Computed values

FePd₂O₆ [P3̄1m, no. 162] was studied in PBEsol+SOC, where its magnetic moment equals 0.22 μB/atom.

Within hybrid DFT (HSE06), triiron silicide(0001) surface [P6₃/mmc, no. 194] (film 4.1 angstroms in thickness) (remark: doubtful: it includes the strain energy of another functional's geometry) is found to have a surface energy of 1.63 J/m2.

Within DFT (r2SCAN), a neutral palladium vacancy defect (v_Pd) (site 4 of 7) in Pd₁₃Ni₂ [P1̄, no. 2] (simulation box of 30 atoms) is found to have a mean outward shift of the defect site's first shell of neighbours of -0.043 Å and a largest shift of a host atom of 0.095 Å.

AgCuIn₂TeS₃ [Cm, no. 8] was studied in hybrid DFT (HSE06) (remark: doubtful: it includes the strain energy of another functional's geometry), where its energy of mixing from AgCuIn2S4 and AgCuIn2Te4 in the I-42m structure equals 23.25 meV/atom.

Within DFT (PBEsol), substitutional calcium on the tin site (Ca_Sn) in cubic barium stannate (1/8 substitution) (remark: doubtful: the moment doesn't fit the electron count, so bands are partly filled on this k-mesh) is found to have a net spin moment of the cell of 0.683 μB and a largest spin moment on one atom of 0.049 μB.

The (110) surface of SrZrPt2 [P4/mmm] (12.0 Å film) was studied in PET-MAD-S 1.6 (machine-learned potential), where its surface energy equals 0.98 J/m2.

Within DFT (r2SCAN), the (010) surface of SrCa5Se6 [C2/m] (12.6 Å film) is found to have an ionization potential of 4.63 eV.

A neutral scandium vacancy defect (v_Sc) (next to 1 In, 7 Pd and 6 Sc) in Sc₆Pd₅In [C2/m, no. 12] (simulation box of 24 atoms) was studied in DFT (r2SCAN), where its density of states within about 0.4 eV of the Fermi level equals 0.670 states/eV per atom.

Within DFT (r2SCAN), Tl2HgGeTe4 [I-42m] is found to have a lattice constant a of 8.554 Å, a lattice constant c of 7.187 Å, a density of 7.530 g/cm³, a mean distance to the nearest neighbour of 2.886 Å and a shortest distance between two atoms of 2.622 Å. Experiment gives it a = 8.357 Å.

Within v2-sregTM, the (010) surface of BaMg5Pt2 [Immm] (4.1 Å film) (remark: doubtful) is found to have a density of states within about 0.2 eV of the Fermi level of 0.545 states/eV per atom.

Ta substituting for Zr (next to 6 Te) in Zr3Se2Te4 [P-3m1] (1 in 12) was studied in DFT (r2SCAN) (remark: doubtful: it includes the strain energy of another functional's geometry), where its substitution energy equals 2.08 eV.

TiRuRhIn(110) surface [F4̄3m, no. 216] (film 6.6 angstroms in thickness) was studied in HISS, where its density of states within about 0.2 eV of the Fermi level equals 0.430 states/eV per atom.

VCo₃Ni₄(100) surface [I4/mmm, no. 139] (film 5.2 angstroms in thickness) was studied in DFT (r2SCAN) (remark: doubtful), where its largest spin moment on one atom equals 2.143 μB.

Within DFT (r2SCAN), a neutral gallium vacancy defect (v_Ga) (site 3 of 6) in ordered GaAs₀.₆₂₅Sb₀.₃₇₅ [Pmm2, no. 25] (simulation box of 32 atoms) is found to have a mean outward shift of the defect site's first shell of neighbours of -0.141 Å and a largest shift of a host atom of 0.181 Å.

A neutral Cl vacancy in Ag2RhCl6 [R-3] (36-atom cell) was studied in HSE06+D3(BJ), where its density of states within about 0.4 eV of the Fermi level equals 0.536 states/eV per atom.

Li3Tl2Br5 [C2/m] was studied in PET-OMat-S (machine-learned potential), where its shear modulus (Hill average) equals 7.65 GPa, its Young's modulus (Hill average) equals 19.83 GPa, its Poisson's ratio (Hill average) equals 0.295, its longitudinal speed of sound in a polycrystal equals 2.349 km/s, its transverse speed of sound in a polycrystal equals 1.266 km/s and its elastic Debye temperature equals 137.2 K.